Computed values

PET-OMAD-S+D3(BJ) (machine-learned potential) gives In₂SeS in P3̄m1 a mean atomic volume of 26.1 A^3/atom. PET-OMat-S (machine-learned potential) gives Fe₁₃Co₂ in C2/m a lowest q = 0 optical phonon frequency ν_opt (minus sign if imaginary) of 154.7 cm^-1. DFT-PBEsol gives AuAlS₂ in P4₂/m (remark: doubtful: it relaxed to a cell whose proportions differ from the given one's by over 8%) a static relative permittivity of 6.3. DD-r2SCANH gives Cs₂YScSe₄ in P3̄m1 a calculated lowest direct band-gap energy E_dir of 3.581 eV. rSCAN predicts that SrY2S3 in P-3m1 (started as P-3m1 (form 1)) has an electronic density of states near the Fermi level (within about 0.4 eV) of 0.345 states/eV per atom. DFT-r2SCAN predicts that ZrTaNb₆ in Amm2 (+1.2% shear strain between [001] and [010]) has an average nearest-neighbor distance ⟨dNN⟩ of 2.836 Å, a shortest bond length from Nb to its first coordination sphere of 2.804 Å and a largest Nb–ligand distance in the first coordination shell of 3.572 Å. DFT-r2SCAN predicts that NbFeAs in P6̄2m (remark: not the ground state; doubtful: it relaxed to a cell whose proportions differ from the given one's by over 8%) has a magnetic moment per atom of 0.80 μ_B/atom. DFT-r2SCAN gives Mn₃CoNi₄ in P4/mmm (+3% biaxial strain in the (001) plane) a magnetic moment per atom of 1.93 μ_B/atom. DFT-PBEsol predicts that beta′-TiNi₂Al (+0.8% biaxial strain in the (001) plane) has a calculated bandgap energy of 0.00 eV. In the lab, unstrained TiNi2Al (Heusler, Fm-3m) shows a band gap of 0 eV (a metal, no gap). DFT-r2SCAN gives Sr₂Mn₂OSe₂F₂ in I4/mmm (spins alternating (101) planes) a mean atomic volume of 18.0 A^3/atom. DFT-r2SCAN predicts that Ga₅NP₂As₂ in R3m has a density ρ of 4.913 g/cm3, an average nearest-neighbor distance ⟨dNN⟩ of 2.262 Å, an a-axis length of 3.803 Å, a cell length c of 46.50 Å and a mean first-shell distance ⟨R⟩ for the Ga site of 2.321 Å. DFT-HSE06 predicts that In₄Al₃P₂As₅ in R3m (remark: doubtful: it includes the strain energy of another functional's geometry) has an enthalpy of formation of -0.45 eV per atom. B1WC predicts that P4N6O in Pnnm has a calculated bandgap energy of 5.90 eV. rev-vdW-DF2 gives ICl3 in P-1 (at 1.5 GPa) a mean atomic volume of 27.1 A^3/atom. When ICl3 (P-1) at ambient pressure is measured, the volume is 30.47 Å³/atom (diffraction). DFT-r2SCAN gives Ba₂CePuO₆ in Fm3̄m a magnetic moment per atom of 0.40 μ_B/atom. DFT-PBEsol gives CsKI₂O₆ in Pm (+0.75% biaxial strain in the (001) plane) a reciprocal of the direction-averaged inverse hole effective mass of 0.685 m_e, a strain energy of 0.192 meV atom⁻¹ and an average in-plane stress (σxx + σyy)/2 (tensile > 0) of 0.433 GPa. DFT-PBEsol gives LaPd in Pnma (remark: doubtful) an enthalpy of formation of -0.77 eV per atom. Experimentally, LaPd (Cmcm) has a formation enthalpy of -150 kJ/mol (298 K, high temperature calorimetry). DFT-r2SCAN predicts that Pt₅Ni₂Si₂Ge₂ in P3m1 has an enthalpy of formation of -0.43 eV per atom. DFT-r2SCAN predicts that KNbS₃ in Amm2 (-3.6% uniaxial strain along [001]) (remark: doubtful: it relaxed to a cell whose proportions differ from the given one's by over 8%) has a mean atomic volume of 24.3 A^3/atom. DFT (LDA) predicts that SrIr₂O₆ in P3̄1m (+2.25% uniaxial strain along [0001]) has an electronic density of states near the Fermi level (within about 0.2 eV) of 0.837 states/eV per atom, a degree of spin polarisation around EF of 27.60 % and a maximum spin magnetic moment on a single atom of 0.460 Bohr magnetons. LDA+SOC gives CaAgBi in P6₃mc (at 2 GPa) a mean atomic volume of 23.8 A^3/atom. PET-OMat-S (machine-learned potential) predicts that Ta2NbGa2 in P4/mbm has an elastic stiffness constant C44 of 129.3 GPa, a VRH Poisson's ratio of 0.258, a polycrystalline longitudinal sound velocity of 5.174 km s⁻¹, a polycrystalline transverse sound velocity of 2.955 km s⁻¹ and a Debye temperature derived from elastic moduli of 381.3 K. DFT-HSE06 gives TiSn₂S₄Se₂ in C2/m (on the lattice of ZrSn2S4Se2) a calculated bandgap energy of 0.74 eV. DFT-r2SCAN predicts that Cu₄SiGeS₆ in P1 has a reciprocal of the direction-averaged inverse hole effective mass of 0.504 m_e.